{"compound": "D022 NbNi3", "method": "HSE06 hybrid DFT", "mean atomic volume [Å3/atom]": 12, "experimental value": "volume 12.14 Å³/atom (diffraction)"}
{"compound": "Al5P2Sb3", "space_group": "I-4m2, no. 119", "method": "DFT (PBEsol)", "average electron effective mass [mₑ]": 0.19}